Computed values

crystal  space group  system  method  average volume per atom [A^3/atom]  measured
GeSi2O6  C222  -  rigid-ion Morse (force field)  14.9  -
MgSc2S4  Fd-3m  -  PBE  21.8  volume 21.43 Å³/atom (diffraction)
3C-SiC  F-43m  +3.6% uniaxial strain along [110]  non-SCC DFTB (tight binding)  10.8  unstrained SiC (F-43m): volume 10.35 Å³/atom (diffraction)
BaCa2Ti3O9  Cmmm  at 4.5 GPa  rigid-ion Morse (force field)  11.6  -
Li2TaNbO6  C2/m  -2.4% uniaxial strain along [100]  PET-OMat-S (machine-learned potential)  12.5  -
Ga2NP  R3m  -  BLYP  17.3  -
Nb3IrSi4  Pm  -  PBEsol  14.8  -
Ge2SbBiTe5  P3m1  -  rev-vdW-DF2  30.6  -